First-principles data

Within r2SCAN, YAg (Pm-3m) is found to have a formation energy of -0.32 eV per atom. Measurements on it find a formation enthalpy of -53.6 kJ/mol, or -0.278 eV/atom.
CsZnInF6 (Imma, No. 74) was studied in r2SCAN, where its formation energy equals -2.83 eV per atom.
Within r2SCAN, ThAgAu2 (P63/mmc) is found to have a calculated electronic band gap of 0.00 eV.
Within r2SCAN, ThNi2P2 (Pnma) is found to have a ρ of 8.62 g/cc, an energy relative to the most stable decomposition products of -56 meV atom⁻¹, an E_coh of 5.52 eV per atom and a D(E_F) of 0.48 per eV per atom.
Within HSE06, Hg3Te2Cl2 (I213, No. 199) is found to have a calculated E_g (direct) of 2.87 eV. As measured, Hg3Te2Cl2 (I213) has a smallest direct gap of 2.82 eV (295 K, absorption edge).
LaZnGa (Pnma, No. 62) was studied in r2SCAN, where its volume per atom equals 22.6 Å³ per atom.
Within r2SCAN, ZnSbAsO6 (P312, No. 149) is found to have a ρ of 6.12 g/cc, an energy relative to the most stable decomposition products of 60 meV atom⁻¹ and an E_coh of 4.11 eV per atom.
the AlB(0001) surface (P-3m1, No. 164) was studied in r2SCAN, where its r2SCAN E_act for surface dissociation of H2 (gas-phase initial state) equals 1.09 eV, its E_TS for H2 dissociation in r2SCAN equals 1.09 eV and its r2SCAN dissociative adsorption energy of H2 (adjacent fragments) equals 0.44 eV.
the CdCl2-type anhydrous magnesium chloride(0001) surface was studied in band alignment in G0W0 (on r2SCAN's bands), where its G₀W₀ ionisation potential (IP) equals 10.31 eV and its G0W0 electron affinity of the most stable surface equals 1.57 eV.
Within PBE, the BaMo3P3(10-10) surface (P63/m, No. 176) is found to have a vacuum work function of 3.70 eV.
Within r2SCAN, Zr6Au2O (I4/mmm, No. 139) is found to have a surface energy of the most stable facet and termination of 1.49 J/m2 and a work function of the most stable termination of the lowest-energy surface of 2.90 eV.
Within our DFT code (r2SCAN), GaSe containing 10^17.5 Be atoms/cm³, grown at 900 °C and anion richness 1 (0 = anion-poor, 1 = anion-rich) (remark: in holes, at the solubility limit) is found to have a log10 of the maximum achievable doping in cm⁻³ of 17.31.
Within our DFT code (PBEsol), ZrO2: monoclinic ZrO2 with 2 Al and 1 Cl added, and 2 Zr removed, in charge state −1, structure a9ac35 is found to have a net change in energy since the start of -0.08 eV.
Within r2SCAN+rVV10, BaThS3 (Pnma, No. 62) is found to have a ρ of 5.22 g/cc, an energy relative to the most stable decomposition products of 50 meV atom⁻¹ and an E_coh of 5.94 eV per atom.
Within r2SCAN+rVV10, SrAuSb (P63/mmc, No. 194) is found to have a volume per atom of 27.7 Å³ per atom. In experiments on it, the volume is 27.40 Å³/atom (diffraction).
Within HSE06, Rb2B4N4S (P63/mmc, No. 194) is found to have a calculated E_g (direct) of 2.32 eV.
Within r2SCAN, Mg2ZnO3 (P-3m1, No. 164) is found to have a K_0 of 175 GPa.
Within rev-vdW-DF2, Na2ZrBr6 (R-3, No. 148) is found to have a volume per atom of 30.3 Å³ per atom.
Hydrogen in an interstitial position (H_i) in Hf2Al5 (Cmcm, No. 63) was studied in r2SCAN, where its binding energy of a single interstitial H atom equals -0.40 eV, its partial atomic volume of a single added H atom equals 2.4 Å³ and its total magnetic moment of the cell with one extra H atom relative to the pristine cell equals 0.00 Bohr magnetons.
ZnTe containing 10^19.8 P atoms/cm³, grown at 1000 °C and anion richness 0.3 (0 = anion-poor, 1 = anion-rich) was studied in HSE (33% exact exchange) with Kumagai-Oba correction, where its E_A − E_V equals 0.0447 eV.
LaRh2Ge2 (I4/mmm, No. 139) was studied in r2SCAN, where its ρ equals 8.71 g/cc, its energy relative to the most stable decomposition products equals -48 meV atom⁻¹, its E_coh equals 5.48 eV per atom and its D(E_F) equals 0.48 per eV per atom.
Within r2SCAN+rVV10, dolomite-type CaSn(BO3)2 is found to have a magnetic moment of 0.00 μB per atom.
Within r2SCAN+rVV10, Tl2MgO2Cl4 (C2/m, No. 12) is found to have a calculated electronic band gap of 2.13 eV.
Within VASP (PBE, rigid bands), H|Ge3|H at +2.8% strain with 4×10¹² holes per cm² is found to have a band gap change due to the Stark effect of -16 meV and an applied gate bias of -0.297 V.
InP:Zn (N_Zn = 1.1×10¹⁵ cm⁻³, ε = +0.51%) was studied in effective-mass theory with HSE06 parameters and dopant level, in ionisation statistics, where its freeze-out temp. equals 71.2 K.
Within PBE, the (111) surface of ThPb3 (Pm-3m) is found to have a surface formation energy of 0.47 J/m2.
the ordered NbSe1.2S0.8(0001) surface (P-6m2, No. 187) was studied in PBE, where its surface formation energy equals 0.02 J/m2.
LiLa2FeO6 (R-3) was studied in r2SCAN+U, where its volume per atom equals 11.3 Å³ per atom.
ScCu3 (I4/mmm) was studied in r2SCAN, where its formation energy equals -0.15 eV per atom.
strontium-doped GaN with a dopant concentration of 10^15.3 cm⁻³, annealed at 800 °C after growth at 1250 °C, an anion share of 0.9 and a hydrogen partial pressure of 10^−2 bar was studied in VASP (PBEsol) (remark: hydrogen from H2 or its compound with the anion, whichever gives it the lower chemical potential), where its E_A − E_V equals 0.514 eV.
Within r2SCAN+rVV10, Li2BaGeSe4 (I-42m, No. 121) is found to have a volume per atom of 25.4 Å³ per atom.
Within HSE06, Mg2Au3PaO6 (C2/m) is found to have a calculated electronic band gap of 2.96 eV.